Computed values

Calculations on NiAg₅ in Cmmm, #65 (under biaxial strain of +1.5% in the (001) plane, other dimensions fixed) with r2SCAN (remark: without LO-TO splitting) yield a highest phonon wavenumber at q = 0 (without LO–TO splitting) of 169 cm⁻¹.
With PET-MAD-S 1.6 (machine-learned potential), we obtain for LaGa₆Si in P4/mmm, #123 a heat of formation of -0.27 eV per atom.
Measurements on unstrained SiO2 (phase not stated) find an electronic permittivity of 2.3 (square of refractive index). Measurements on unstrained SiO2 (quartz, P3121) find a refractive index of 1.54 (natural). Calculations on silica in Ibam, #72 ([100] axis strained uniaxially by -2.4%) with r2SCAN yield a lowest Γ-point phonon frequency excluding acoustic modes (imaginary reported as negative) of -42.42 cm⁻¹, a mean clamped-ion dielectric constant of 2.380 and a direction-averaged n(0) of 1.543.
Experimentally, VRh (P4/mmm) has a volume of 13.58 Å³/atom (diffraction). Calculations on VRh in Pm3̄m, #221 with MS-B86bl yield a V/N of 14.0 Å³/atom.
Calculations on BeZn4Se2Te3 in Cm (at 1 GPa) with GW (G0W0@HSE06) yield a calculated band gap Eg of 2.76 eV.
Calculations on Mg₄GeS₅ in I4, #79 with r2SCAN (remark: doubtful) yield an electron effective mass of 0.22 m_0.
Calculations on BaSr₂Sb₂ in P3̄m1, #164 with PBEsol yield a heat of formation of -1.04 eV per atom.
With PBEsol, we obtain for Nb3Co2Al3 in P-62m a calculated band gap Eg of 0.00 eV.